Calculated properties

GaInO3 (R3c) | DFT (PBEsol) | volume 11.1 A^3/atom; vs lab value: GaInO3 (P63/mmc): volume 11.42 Å³/atom (diffraction)
HTiS2 (Cmcm) | DFT (PBEsol) | volume 14.7 A^3/atom
SnZn6O8 (Fm-3m) | SevenNet-l3i5 (machine-learned potential) | lowest zone-center optical phonon frequency (negative if imaginary) 31.19 cm⁻¹
ordered Cd0.5Zn0.5GeO3 (R3) | DFT (PBEsol) | Hill shear modulus 51.57 GPa | aggregate Young's modulus Y (VRH) 139.4 GPa | C11 322.5 GPa | C12 146.6 GPa | C13 82.36 GPa
ordered In0.5Ga0.25Al0.25N (Pm), +3% (010) biaxial strain | r2SCAN meta-GGA | calculated E_gap 0.86 eV
AlCd2Pd (Pm) | MACE-MPA-0 (machine-learned potential) | formation energy -0.27 eV/atom
NiCuPt (F-43m) | DFT (PBE) (remark: doubtful: it includes the strain energy of another functional's geometry) | formation energy 0.41 eV/atom
PbZrSr2O6 (P4/m) | DFT (PBEsol) | volume 14.2 A^3/atom
ordered Ba0.5Sr0.5TiO3 (P4mm), +2% (110) biaxial strain, out-of-plane dimension fixed | PET-OMAD-S (machine-learned potential) | total energy per atom referenced to zero strain 9.127 meV atom⁻¹ | direction-averaged in-plane stress σip (positive for tension) 5.666 GPa
CdZnTe2 (R3m) | HSE06+D3(BJ) | calculated E_gap 1.53 eV
MgScSe2I (I-4m2), at 1.5 GPa | PET-OMAD-S+D3(BJ) (machine-learned potential) (remark: without LO-TO splitting) | highest phonon wavenumber at q = 0 (without LO–TO splitting) 331 cm⁻¹
cubic SrTiO3 (Pm-3m), +1.6% biaxial strain in the (001) plane, other dimensions held | DFT-LDA | total energy per atom referenced to zero strain 8.073 meV atom⁻¹ | direction-averaged in-plane stress σip (positive for tension) 7.161 GPa
Li6CS (P-6m2), +3% biaxial strain in the (0001) plane | DFT (PBEsol) | calculated E_gap 0.00 eV
Ge9C (R3m) | DFT-LDA | formation energy 0.28 eV/atom
MnFeLa2O6 (Fm-3m) | DFT-LDA | density ρ 7.490 g/cc | ⟨dNN⟩ 2.041 angstrom | lattice parameter along the a axis 7.546 angstrom | average of the 6 shortest interatomic distances from the Fe site 1.890 angstrom
RuTiSr2O6 (P4/mbm), -1% (001) biaxial strain | WC | average DOS within approximately ±0.4 eV of the Fermi level 0.303 states/eV per atom | DOS spin polarization near EF -6.77 % | largest on-site spin moment 0.845 μB